DFT results

We ran PET-MAD-S 1.6 (machine-learned potential) on HgCd4STe4 (R3m, rhombohedral) and found that its formation enthalpy is -0.52 eV atom⁻¹.
When ZrTiHf2O8 (Immm, orthorhombic) is calculated with DFT-LDA, the mean atomic volume is 11.7 Å3/atom.
When LiZn2ScSe4 (I-42m, tetragonal) is calculated with vdW-DF2, the mean atomic volume is 26.6 Å3/atom.
We ran DFT (r2SCAN) on Ti2W4CN5 (P3m1, trigonal) and found that its formation enthalpy is -0.70 eV atom⁻¹.
When Pd4Si (Cmmm, orthorhombic) is calculated with DFT (PBEsol), the Debye characteristic temperature from elastic data is 334.8 K.
When spinel CdIn2O4 (Fd-3m) (+1% uniaxial strain along [001]) is calculated with hybrid DFT (HSE06), the computed minimum direct band gap is 2.604 eV, the strain energy Es is 0.419 meV per atom and the uniaxial normal stress (compression negative) is 0.975 GPa.
We ran DFT (r2SCAN) on AlSc3O6 (R3, rhombohedral) and found that its computed band gap is 4.92 eV.
When WZr2TiN2 (Amm2, orthorhombic) is calculated with hybrid DFT (HSE06), the computed band gap is 0.00 eV.
When TiCu5 (Cmmm, orthorhombic) is calculated with EAM (force field) (remark: doubtful: it relaxed to a cell whose proportions differ from the given one's by over 8%), the incompressibility is 63 GPa.
We ran hybrid DFT (HSE06) on Ra2YSbO6 (Fm-3m) and found that its conduction-band effective mass is 0.36 m₀.
We ran SOGGA on CrNi5 (Cmmm, orthorhombic) and found that its computed band gap is 0.00 eV.
When Pt6Ge2Si (P-62m) is calculated with DFT (PBEsol), the density of states N(E) averaged over approximately EF ± 0.2 eV is 0.217 states/eV per atom, the G_VRH is 46.00 GPa, the Hill Young's modulus EH is 128.9 GPa, the elastic modulus C11 is 275.4 GPa, the elastic modulus C12 is 214.0 GPa and the elastic modulus C13 is 192.0 GPa.
We ran Stillinger-Weber (force field) on Cd3Zn2Te5 (Imm2, orthorhombic) and found that its mean atomic volume is 31.6 Å3/atom.
When TiTaCr4 (F-43m, cubic) (+2% biaxial strain parallel to (110), zero out-of-plane strain) is calculated with HSE03+SOC, the computed band gap is 0.00 eV.
When Y2NiZnSi2 (Pmm2) is calculated with DFT (r2SCAN), the mean atomic volume is 18.9 Å3/atom.
When Mn2SnSe4 (Cmmm, orthorhombic) is calculated with MACE-MPA-0 (machine-learned potential), the lowest q = 0 optical phonon frequency ν_opt (minus sign if imaginary) is 56.49 1/cm.
When SrLaAg2Ga2 (P-3m1, trigonal) is calculated with r2SCAN+SOC, the density of states N(E) averaged over approximately EF ± 0.2 eV is 0.887 states/eV per atom.
We ran DFT (PBEsol) on CaNi4GeP2 (P4/mmm, tetragonal) (remark: without LO-TO splitting) and found that its highest phonon wavenumber at q = 0 (without LO–TO splitting) is 367 1/cm.
When NbNiSn (F-43m, cubic) is calculated with hybrid DFT (HSE06), the incompressibility is 160 GPa.
We ran PET-OMAD-S+D3(BJ) (machine-learned potential) on BiAlSb2S6 (R3m, rhombohedral) (remark: without LO-TO splitting) and found that its highest phonon wavenumber at q = 0 (without LO–TO splitting) is 380 1/cm.
Experiment gives BaTe (Fm-3m) a volume of 42.62 Å³/atom (diffraction). We ran DFT (r2SCAN) on rock-salt barium telluride and found that its mean atomic volume is 44.0 Å3/atom.
When LaOs2Si2 (I4/mmm, tetragonal) is calculated with hybrid DFT (HSE06), the density of states N(E) averaged over approximately EF ± 0.2 eV is 0.328 states/eV per atom.
When HfTaNbMo3 (Cmm2) (on the lattice of TiTaNbMo3) is calculated with DFT (r2SCAN), the mean distance to the closest neighbouring atom is 2.714 Å and the average distance from the Hf site to its 14 nearest neighbors is 2.987 Å.
When Ca2Pd3Ge (R-3m) is calculated with SCAN, the density of states N(E) averaged over approximately EF ± 0.2 eV is 0.305 states/eV per atom.
When FeOsRhGe (F-43m) is calculated with PBEsol+SOC, the magnetic moment is 0.99 μB/atom.
When Si3GeS8 (I-42m, tetragonal) is calculated with MACE-MPA-0+D3(BJ) (machine-learned potential), the G_VRH is 15.20 GPa, the Hill Young's modulus EH is 38.30 GPa, the highest phonon frequency at q = 0 for the cell used in the calculation is 567.6 1/cm, the E_mix (ref. GeS2 and SiS2, both P42/nmc) is -4.167 meV per atom and the Hill-averaged Poisson ratio is 0.260.
We ran TM on Zr2SSeTe2 (P3m1, trigonal) (ε_[11-20] = +1.6%, uniaxial) and found that its density of states N(E) averaged over approximately EF ± 0.2 eV is 0.480 states/eV per atom.
When Ti2Cr3Mo (R-3m, rhombohedral) is calculated with DFT (PBEsol), the mean atomic volume is 13.9 Å3/atom.
When In3SbP3As (Amm2, orthorhombic) is calculated with DFT (r2SCAN), the ρ is 5.077 g/cm³, the mean distance to the closest neighbouring atom is 2.581 Å, the a is 4.150 Å, the b-axis length is 9.572 Å, the c-axis length is 10.44 Å and the average distance from the Sb site to its 4 nearest neighbors is 2.721 Å.
We ran rev-vdW-DF2 on YRu (Pm-3m, cubic) and found that its formation enthalpy is -0.30 eV atom⁻¹.
When BaSrLu2Se6 (Cm, monoclinic) is calculated with DFT (PBEsol), the incompressibility is 31 GPa.
We ran DFT (r2SCAN) on Ag2CdGeSeTe3 (Cm) (+1% uniaxial strain along [100]) and found that its maximum distance from Se to its first-shell neighbors is 2.747 Å and its average strain perpendicular to the loading direction is -0.353 %.